With an estimate of Ce³⁺'s light (PBEsol ΔSCF and a learned potential's force constants, scaled to measurement), we obtain for monoclinic Ba$_{5}$Si$_{8}$O$_{21}$ (space group C2/c) an estimated E$_{em}$ (Ce³⁺, 5d→4f) of 3.79 eV.